HISS predicts that ordered Ta0.5Nb0.5W (space group Fm-3m) (remark: without LO-TO splitting) has a highest-frequency Γ mode without LO–TO splitting of 241 cm⁻¹.

HSE06 predicts that Ba2LuPO6 (space group Fm-3m) (+1.6% (001) biaxial strain, out-of-plane dimension fixed) (remark: without LO-TO splitting) has a highest-frequency Γ mode without LO–TO splitting of 748 cm⁻¹.

r2SCAN gives rock-salt BaO ((110) biaxial strain, ε = -0.5%) (remark: without LO-TO splitting) a highest-frequency Γ mode without LO–TO splitting of 117 cm⁻¹. In experiments on unstrained BaO (Fm-3m), the highest zone-centre phonon is 146 cm⁻¹ (infrared TO mode).

vdW-DF3-opt2 predicts that MgZn3Se4 (space group P-43m) (remark: without LO-TO splitting) has a highest-frequency Γ mode without LO–TO splitting of 298 cm⁻¹.